DFT results

* Ba2Pt2H (P-6m2), (10-11) surface: DFT (r2SCAN) (remark: perhaps lowered by a distortion) surface energy per unit area 0.66 J/m^2
* Hf4In2N3 (No. 166): DFT (r2SCAN) ΔEf -1.33 eV/atom
* La2BaO4 (No. 227): DFT (PBE) D_calc 5.46 g/cm³, energy above the convex hull of competing phases -8 meV/atom, cohesive energy of the solid 6.43 eV/atom
* Cu3Sb4S8 (Pm): DFT (PBE) ΔEf -0.21 eV/atom
* L12 Pt3Zr (No. 221): DFT (PBEsol) D_calc 17.60 g/cm³, DOS(EF) 0.11 per eV per atom
* Nb7Ti3Ge6 (No. 189): DFT (r2SCAN) ΔEf -0.55 eV/atom
* cubic GaN crystal with 10^16 magnesium atoms per cubic centimeter, grown at 1100 °C and anion share 1 in a hydrogen ambient of 10^0 bar and subsequently heat-treated at 1000 °C: our DFT code (r2SCAN) (remark: hydrogen from H2 or its compound with the anion, whichever gives it the lower chemical potential) Fermi energy εF at a temperature of 300 K 0.239 eV, acceptor energy level 0.127 eV
* GdRbO2 (No. 166): DFT (r2SCAN) net magnetic moment μ 0.00 Bohr magnetons per atom
* Cs2CF6 (No. 81): DFT (r2SCAN) mean atomic volume 21.5 Å³/atom
* BN (No. 194), (0001) slab: r2SCAN+D4 valence band maximum below the vacuum level 5.77 eV
* Pt2CuGa (P4/mmm): DFT (r2SCAN) ΔEf -0.46 eV/atom
* GaSb–AlSb alloy (40% AlSb) doped with Zn to 10^19.33 cm⁻³, grown at 700 °C, anion share 0 and a hydrogen partial pressure of 10^−3 bar, with a post-growth anneal at 350 °C: VASP (PBEsol with hybrid band edges) (remark: in holes, at the solubility limit) log10 of the doping limit in cm⁻³ 19.85
* silicon (111) surface strained by −2% with nitrogen on two-thirds of its sites and bromine on the rest: our DFT code (LDA) reaction energy for surface grafting 1.18 eV per site, IP 5.34 eV, vacuum level relative to the conduction band minimum 5.08 eV
* TaNa3Br2F6 (No. 147): r2SCAN+rVV10 mean atomic volume 18.5 Å³/atom
* 10-nm-thick Ca-doped Ga24In12N36: HSE06 configuration-coordinate curves, with band edges from PBE+U shifted to HSE06 electron capture barrier ΔEb 0.606 eV
* Rh3CoO6 (No. 4), (112) slab, no spin: DFT (r2SCAN) (remark: may be polar) surface energy per unit area 2.05 J/m^2
* LiCrVO4 (Imma): r2SCAN+U (remark: the magnetic order is undecided) net magnetic moment μ 0.00 Bohr magnetons per atom
* Pt11Ti3H2 (No. 21), (010) slab, another cut: DFT (r2SCAN) E_vac − EF 5.17 eV
* rocksalt MnO: r2SCANh largest local moment 4.23 μB, magnetisation μ0M 0.00 T, energy of the lowest non-ferromagnetic order relative to the ferromagnetic state -87 meV per magnetic atom; vs lab value: ordered moment 5 μB (for Mn, neutron diffraction)
* WMnB (Pnma), (201) surface: DFT (r2SCAN) E_vac − EF 4.43 eV
* TiZr2HgS6 (No. 156): DFT (r2SCAN) net magnetic moment μ 0.00 Bohr magnetons per atom
* 4H-SiC: DFT (r2SCAN) ΔEf -0.29 eV/atom; vs lab value: formation enthalpy -66.6 kJ/mol (4H)
* ordered AgTe0.5S1.5 (No. 9): DFT (r2SCAN) mean atomic volume 23.6 Å³/atom; vs lab value: volume 22.90 Å³/atom (diffraction)
* monoclinic InLi3Cl6 (No. 12): r2SCAN+rVV10 mean atomic volume 20.5 Å³/atom